Simulation summary

Calculations on orthorhombic GaBr₂ in Pnna with a calculation of effective masses (r2SCAN on HSE06's structure, without spin-orbit coupling) yield an energy separation to the next band at the valence band maximum of 0.13 eV.

Calculations on monoclinic Cu₆Mn₉O₂₀ in Cm with r2SCAN+U with the gap of HSE06, with independent particles yield a 193 nm k value of the film of 0.92 and a thin-film refractive index (n) at λ = 193 nm of 1.90.

Calculations on orthorhombic La₂InN in Cmcm with DFT-r2SCAN yield a total magnetic moment per atom of 0.00 μ_B/atom.

Calculations on tetragonal Sc₂TeO₆ in P4₂/mnm with DFT-r2SCAN yield a mean atomic volume of 11.8 Å3/atom.

With r2SCAN+rVV10, we obtain for CsRbO6 in I4/mcm an enthalpy of formation of -0.71 eV/atom.

With r2SCAN+rVV10, from the Fermi surface, we obtain for monoclinic TiTe₃ in P2₁/m a mean plasma energy ħω_p of 3.65 eV.

With QSGW, we obtain for ZrSe2 in P-3m1 a computed VBM–CBM gap of 0.95 eV. In the lab, it shows a band gap of 1.18 eV.

Calculations on the (110) facet of orthorhombic Fe₃Pd₅ in Cmmm with DFT-r2SCAN yield a surface energy per unit area of 1.83 J/m2.

With DFT-r2SCAN, we obtain for tetragonal PbSc₄Te₃ in I4/mmm an enthalpy of formation of -1.13 eV/atom.

With DFT-r2SCAN, we obtain for orthorhombic LuAlO₃ a K_0 of 221 GPa.

With DFT-r2SCAN, we obtain for orthorhombic Hf₅C₄N in Immm an E_p,mid/E_p,max of the three principal plasma energies of 0.91, a solar absorptivity of a planar surface of 56 %, a T_vis (daylight, 200 nm thick film) of 0.00 %, a localised surface plasmon Q factor (−ε_1/ε_2) for 555 nm light of 0.00, a power reflection coefficient at 555 nm of 37 % and a reflectance contrast between polarisations at 555 nm of 4 points.

With r2SCAN+rVV10, we obtain for Ag2HgSnTeSe3 in Cm a computed VBM–CBM gap of 0.00 eV.

With DFT-r2SCAN, we obtain for the (311) facet of cubic ZnCo₂O₄ in Fd3̄m (spin-paired calculation) (remark: may be polar) a surface energy per unit area of 2.15 J/m2.

Calculations on tetragonal RbCaSb in P4/nmm with DFT-r2SCAN yield a lattice thermal conductivity along the most conductive direction at 300 K (dispersion-corrected r2SCAN) of 1.69 W m-1 K-1.

With r2SCAN+rVV10, we obtain for the (110) facet of orthorhombic Ag₃CuCl₄ in Pmn2₁ (remark: perhaps lowered by a distortion) a surface energy per unit area of 0.21 J/m2.

With DFT-r2SCAN, we obtain for orthorhombic SrNb₆O₁₆ in Amm2 a D_calc of 5.04 g/cc, an energy above the convex hull of competing phases of 19 meV/atom and a cohesive energy (E_coh) of 6.70 eV/atom.

Calculations on tetragonal BaCu₂O₂ in I4₁/amd with DFT-HSE06 yield a computed lowest direct bandgap of 2.61 eV, a computed E_g (with SOC) of 2.57 eV, a D_calc of 5.92 g/cc and an energy above the convex hull of competing phases of -51 meV/atom.

With DFT-HSE06, we obtain for monoclinic Cu₂MoO₅ in C2/m an ω_max(Γ) in HSE06 without LO-TO splitting of 982 cm^-1, a dS/dΩ of the strongest Raman line with ω > 50 cm⁻¹ (HSE06) of 457.8 10⁻⁹ per cm and steradian, a total Raman dS/dΩ (HSE06, non-LO modes with ω > 50 cm⁻¹) of 1246.7 10⁻⁹ per cm and steradian, an area of the most intense Raman band as a percentage of the total spectral area (HSE06) of 37 % and a wavenumber of the most intense Raman band calculated with HSE06 of 975 cm^-1.

Calculations on tetragonal Nb₈Os in I4/mmm with Eliashberg theory (on r2SCAN's linear response, with PBEsol's spin-orbit correction) yield a clean-limit coherence length (r2SCAN, with any SOC correction) of 137 nm, a λ⟨ω²⟩ (r2SCAN, with any SOC correction) of 241 meV² and an ω_log (r2SCAN, with any SOC correction) of 17.1 meV.

Calculations on orthorhombic ScInS₃ in Cmc2₁ with HSE06, of the electrons alone, at long wavelengths yield a birefringence Δn of 0.483 and a refractive index of 2.272.

Calculations on trigonal MgGeTeO₆ in P3̄1c with DFT-r2SCAN yield an enthalpy of formation of -1.81 eV/atom.

With rev-vdW-DF2, we obtain for La2O in P4/mmm a total magnetic moment per atom of 0.00 μ_B/atom.

Calculations on trigonal BaCa₂Sb₂ in P3̄m1 with r2SCAN+rVV10 yield a largest principal value of the r2SCAN BTE lattice thermal conductivity tensor at 300 K of 3.63 W m-1 K-1.

With DFT-r2SCAN, we obtain for BaPt3Si in P4mm a D_calc of 12.63 g/cc, an energy above the convex hull of competing phases of 21 meV/atom, a cohesive energy (E_coh) of 5.65 eV/atom and a N(E_F) of 0.19 per eV per atom.